Simulation summary

| formula | symmetry | case | method | remark | result | experiment |
|---|---|---|---|---|---|---|
| ferroelectric α-potassium tetrabromozincate | P2_1 | neutral missing potassium atom (site 2 of 2), 28 atoms per supercell | r2SCAN meta-GGA | - | mean radial displacement of the defect's first coordination shell (positive outward) 0.089 Å; largest displacement magnitude among host-lattice atoms 0.582 Å | - |
| tetragonal NbCu2Zn3 | P4/mmm | (110) surface plane, 4.0 Å thick film | DFT (PBEsol) | - | work function Φ 4.4 eV | - |
| trigonal CrTiHfN3 | P3m1 | (11-20) surface plane, 4.6 Å thick film | HSE06 hybrid DFT | not the ground state; doubtful: the cells may be in different spin or electronic states, so their differences needn't come from the stated change | work function Φ 3.7 eV | - |
| R-niobium pentoxide | - | (010) surface plane, 3.8 Å thick film | HSE06 hybrid DFT | - | nearest-neighbor distance averaged over all atoms 1.819 Å; slab thickness between the outermost nuclei 2.153 Å; shortest interatomic contact 1.805 Å | - |
| monoclinic ZnVF5 | C2/c | - | HSE06 hybrid DFT | doubtful | theoretical largest energy gap near the Fermi level 3.553 eV | - |
| tetragonal WPd6In | P4/mmm | - | r2SCAN meta-GGA | - | a-axis lattice constant 3.940 Å; lattice parameter c 7.973 Å; density 12.57 g cm⁻³; nearest-neighbor distance averaged over all atoms 2.739 Å; average distance from In to its 12 nearest neighbors 2.851 Å | - |
| Pd7InSb2As2 | C2/m | (001) surface, 15.1 Å film | HSE06 hybrid DFT | - | work function Φ 4.7 eV | - |
| monoclinic ordered PdTe0.5Se1.5 | Pc | - | OFR2 | - | N(E) within ~0.4 eV of E_F 0.584 states/eV per atom | - |
| orthorhombic Hf3AlN | Cmcm | - | AM05 | - | N(E) within ~0.4 eV of E_F 0.516 states/eV per atom | - |
| Pd3Al | Pm-3m | - | r2SCAN meta-GGA | - | mean atomic volume 15 Å3/atom | - |
| NiSn6Bi | C2/m | (110) surface, 17.1 Å film | r2SCAN meta-GGA | - | work function Φ 4.3 eV | - |
| Cs2SnCl4Br2 | I4/mmm | (100) surface, 11.3 Å film | DFT-LDA | doubtful: it includes the strain energy of another functional's geometry | surface formation energy 0.2 J/m² | - |
| Pb5S3Te2 | R-3m | (010) surface, 4.3 Å film | HISS | - | theoretical lowest direct band-gap energy E_dir 2.068 eV | - |
| rhombohedral CaPdCuZn | R3m | (11-20) surface plane, 8.5 Å thick film | HSE06 hybrid DFT | doubtful: it includes the strain energy of another functional's geometry | surface formation energy 1.0 J/m² | - |
| Y6RhIn2 | P-62m | - | HSE12s | - | N(E) within ~0.4 eV of E_F 1.091 states/eV per atom | - |
| Fe5Sn | P-3m1 | (10-10) surface, 10.6 Å film | DFT (PBEsol) | - | net magnetization 2.0 μB/atom | - |
| Sr4CaAl9 | R-3m | neutral Ca interstitial, 28-atom cell, from the pure elements | r²SCAN+D3(BJ) | - | formation enthalpy 0.5 eV | - |
| rhombohedral V3Cr4 | R3m | (11-20) surface plane, 10.1 Å thick film | HSE06 hybrid DFT | - | work function Φ 4.8 eV | - |
| monoclinic Au5Cu4Ga2 | C2/m | (100) surface plane, 12.8 Å thick film | DFT (PBEsol) | - | N(E) within ~0.2 eV of E_F 0.323 states/eV per atom | - |
| orthorhombic Fr2Se3 | Cmc2_1 | (110) surface plane, 13.0 Å thick film | r²SCAN+D3(BJ) | - | surface formation energy 0.2 J/m² | - |
| tetragonal ordered AlAs0.25Sb0.75 | I-42m | - | r2SCAN meta-GGA | - | mean atomic volume 28 Å3/atom | - |
| monoclinic Ga5AlAs2Sb4 | Cm | neutral missing antimony atom (site 4 of 4), 36 atoms per supercell | HSE06 hybrid DFT | - | theoretical gap between the highest occupied and lowest unoccupied levels 0.000 eV | - |
| monoclinic Cd3BPO7 | Cm | - | r2SCAN meta-GGA | - | density 5.154 g cm⁻³; nearest-neighbor distance averaged over all atoms 1.665 Å; a-axis lattice constant 10.36 Å; cell parameter along the b axis 13.60 Å; lattice parameter c 5.181 Å; lattice angle β of the conventional cell 119.9 deg | - |
| rhombohedral selenium trioxide (SeO3) | R-3c | - | r2SCAN meta-GGA | - | mean atomic volume 10 Å3/atom | SeO3 (P-421c): volume = 15.32 Å³/atom (diffraction) |
| orthorhombic Pd2Al | Pnma | iron atom occupying a palladium lattice site (site 2 of 2), 1-in-16 replacement | r2SCAN meta-GGA | - | substitution energy 1.5 eV | - |
| tetragonal Li2HgBr4 | I-42m | neutral lithium on the mercury site, 35 atoms per supercell | r2SCAN meta-GGA | - | mean radial displacement of the defect's first coordination shell (positive outward) -0.153 Å; largest displacement magnitude among host-lattice atoms 0.224 Å | - |
| orthorhombic Ir2Pt | Cmcm | cobalt atom occupying a platinum lattice site, 1-in-12 replacement | r²SCAN+rVV10 | - | N(E) within ~0.4 eV of E_F 1.077 states/eV per atom; spin polarisation of the electronic states near the Fermi level 2.02 %; highest spin moment of any atom 2.143 Bohr magnetons | - |
| monoclinic K2ZnTe2 | C2/c | neutral missing zinc atom, 30 atoms per supercell | HSE06 hybrid DFT | - | theoretical largest energy gap near the Fermi level 2.377 eV; theoretical gap between the highest occupied and lowest unoccupied levels 0.000 eV; total spin moment m_s of the cell 2 Bohr magnetons; highest spin moment of any atom 0.388 Bohr magnetons | undoped K2ZnTe2 (Ibam): band gap = 3.0 eV (powder, optical) |
| orthorhombic MnFeAl12 | Amm2 | - | DFT (PBEsol) | - | N(E) within ~0.4 eV of E_F 0.311 states/eV per atom | - |
| rhombohedral Ga4AlP3As2 | R3m | (11-20) surface plane, 3.9 Å thick film | HISS+SOC | - | electron affinity (EA) 3.5 eV | - |
| tetragonal Au5CuBi | P4/mmm | silver atom occupying a bismuth lattice site, 1-in-4 replacement | r2SCAN meta-GGA | - | a-axis lattice constant 3.958 Å; lattice parameter c 8.578 Å; ⟨d_NN⟩ (dopant site, 8-fold coordination) 2.918 Å; change in average atomic volume -1.877 % | - |
| trigonal Mg6Pd2Cu | P-3m1 | gold atom occupying a copper lattice site, 1-in-4 replacement | HSE06 hybrid DFT | - | substitution energy -1.0 eV | - |